Q: What does r2SCAN give for HfTiRu2 (space group #225)?
A: The shear modulus is 108 GPa and the Young's modulus is 277 GPa.

Q: What does r2SCAN give for the (114) surface of La3Pd4Ga4 (space group Immm)?
A: The electron work function is 3.64 eV.

Q: What does r2SCAN give for Zr5C4(011) surface (space group #2)?
A: The electron work function is 2.72 eV.

Task: estimate the r2SCAN result for La3Rh2B2N3 (space group #139).
Answer: E_form -1.31 eV/atom

Q: What does HSE06 give for Ti3W2O12 (space group #60)?
A: The net magnetic moment μ is 0.00 μB per atom.

Q: What does r2SCAN+rVV10 give for Hg2In2Te (space group #166)?
A: The average volume per atom is 28.1 Å3/atom.

Q: What does r2SCAN+rVV10 give for Zr3Cd (space group #221) (NM calculation)?
A: The density is 7.35 g/cm3, the cohesive energy per atom is 4.90 eV/atom and the DOS at EF is 0.721 per eV per atom.

Task: estimate the the study of a defect (r2SCAN+rVV10, against HSE06's band edges) result for the ruthenium interstitial in dehydroxylated pyrophyllite (Al2Si4O11).
Answer: defect formation enthalpy at mid-gap EF under the growth conditions most favourable to the defect 4.56 eV and Ru_i formation energy (EF at midgap, elemental Ru reference) 4.56 eV

Task: estimate the r2SCAN result for In2AlP3(116) surface (space group #119).
Answer: surface energy per unit area 0.80 J m⁻²

Task: estimate the r2SCAN result for Cu8Au2Si (space group #12).
Answer: net magnetic moment μ 0.00 μB per atom

Task: estimate the r2SCAN result for CsVWO6 (space group #46).
Answer: average volume per atom 14.8 Å3/atom

Task: estimate the r2SCAN result for Ba3LaO4(01-12) surface (space group #166).
Answer: electron work function 2.29 eV

Task: estimate the r2SCAN+rVV10 result for ZnInPSe(11-20) surface (space group #160).
Answer: surface energy per unit area 0.69 J m⁻²

Task: estimate the an estimate of Ce³⁺'s light (PBEsol ΔSCF and a learned potential's force constants, scaled to measurement) result for BaSi(PO4)2 (space group #12).
Answer: est. Ce(III) 5d-to-4f transition energy in emission 4.15 eV

Q: What does HSE06 give for CdSnBiAs (space group #9)?
A: The theoretical E_gap is 0.00 eV.

Task: estimate the r2SCAN+rVV10 result for ThSc3P4 (space group #65).
Answer: density 4.98 g/cm3, energy relative to competing phases 32 meV per atom, cohesive energy per atom 5.83 eV/atom and DOS at EF 0.22 per eV per atom